| crystal | space group | case | expt. | functional | heat of formation [eV atom⁻¹] |
|---|---|---|---|---|---|
| rhombohedral MgZr6I12 | R-3 | - | - | r2SCAN+D3 | -1.0 |
| tetragonal ordered Mg0.25Zn0.75Te | P-4m2 | - | - | DFT (r2SCAN) | -0.7 |
| tetragonal Pt3Cd4Ga2 | I4/mmm | - | - | DFT (r2SCAN) | -0.4 |
| monoclinic Al2Sb4O13 | C2/m | - | - | DFT (r2SCAN) | -1.8 |
| GeS2 | I-42d | - | GeS2 (P21/c): formation enthalpy = -125 kJ/mol (at 298 K, by fluorine bomb calorimetry) | r2SCANh | -0.4 |
| monoclinic HfBrCl | C2/m | - | - | r2SCAN+rVV10 | -1.6 |
| rhombohedral Al2W3O12 (aluminium tungstate) | R32 | - | - | DFT-PBE | -2.4 |
| YbMgSn | Pnma | - | - | DFT (r2SCAN) | -0.6 |
| K2VCl6 | I4/mmm | - | - | r2SCAN+U | -1.7 |
| Co2CuBe3 | P4/mmm | no spin | - | DFT (r2SCAN) | -0.2 |
| orthorhombic AgCd2I7 | I2_12_12_1 | - | - | DFT-PBE | -0.4 |
| tetragonal ordered Na0.5Li0.5BaF3 | I4/m | - | - | DFT (r2SCAN) | -3.7 |